Computed values

crystal & space group & functional & result & measured \\
\hline
BaF2 & P-62m & hybrid DFT (HSE06) & volume 17.9 Å³/atom & BaF2 (Fm-3m): volume 19.86 Å³/atom (diffraction) \\
LiHgZr2Te4 & P-3m1 & DFT (r2SCAN) & bulk modulus 23 GPa & - \\